Computed values

| crystal | symmetry | theory | bulk modulus B0 [GPa] | expt. |
|---|---|---|---|---|
| SrCoAsO₆ | P312, no. 149 | r2SCAN+U | 116 | - |
| Sc4TiN4 | I4/m | r²SCAN | 178 | - |
| Y4InGe3 | Pmm2 | r²SCAN | 79 | - |
| Cu₉Al₂Ge | P4/mmm, no. 123 | r²SCAN | 150 | - |
| Rb₃Fe₂Cl₉ | P-3m1, no. 164 | r2SCAN+U+rVV10 | 25 | - |
| Mg₂Rh₂Ga₃ | C2/m, no. 12 | r²SCAN | 95 | - |
| AuCrGeSe₃ | Cmcm, no. 63 | r²SCAN | 57 | - |
| RbCoCl₃ (rubidium cobalt trichloride) | P6₃/mmc, no. 194 | r2SCAN+U+rVV10 | 24 | - |
| La₂Ni₂SbAs | P-6m2, no. 187 | r²SCAN | 94 | - |
| UMoB₄ | Cmmm, no. 65 | r²SCAN | 232 | - |
| CoPtO₄ | Fdd2, no. 43 | r2SCAN+U | 199 | - |
| CaCo₂F₆ | P-31m, no. 162 | r2SCAN+U | 83 | - |
| Sc₃Nb₂WC₆ | C2/m, no. 12 | r²SCAN | 247 | - |
| Ba2Cd2Sb3 | C2/m | r2SCAN+rVV10 | 39 | - |
| BaPtSn₂ | Cmcm, no. 63 | r²SCAN | 59 | - |
| MgBeS₂ | Cm, no. 8 | r²SCAN | 75 | - |
| BaPdBiSb | Cmcm, no. 63 | r2SCAN+rVV10 | 60 | - |
| ZnZrO₃ (zinc zirconate) | R-3c, no. 167 | r²SCAN | 195 | - |
| MoP₄O₁₂ | C2/c, no. 15 | r2SCAN+U | 42 | - |
| MnTi₃V₂(PO₄)₆ | R3, no. 146 | r2SCAN+U | 129 | - |
| Eu₂RuH₆ | Fm-3m, no. 225 | r²SCAN | 56 | - |
| Y₄Ge₃Si | Pmm2, no. 25 | r²SCAN | 87 | - |
| ZnCo₃O₇ | R-3, no. 148 | r2SCAN+U | 120 | - |
| TiNi₄Pt | F-43m, no. 216 | r²SCAN | 227 | - |
| La₉In₂Sn | P4/mmm, no. 123 | r²SCAN | 38 | - |
| LiSrCoF₆ | P2₁/c, no. 14 | r2SCAN+U | 57 | - |
| NbPSe | Immm, no. 71 | r²SCAN | 134 | - |
| Zr₄NiCu | I422, no. 97 | r²SCAN | 118 | - |
| CuAg₄ | I4/mmm, no. 139 | r²SCAN | 111 | - |
| CsBiO₂ | C2/c, no. 15 | r²SCAN | 23 | - |
| Mg2C3 | Pnnm | r²SCAN | 96 | Mg2C3 (C2/m): bulk modulus 103 GPa (powder, X-ray diffraction in a diamond anvil cell) |
| YPt₂Zn₅ | Immm, no. 71 | r²SCAN | 103 | - |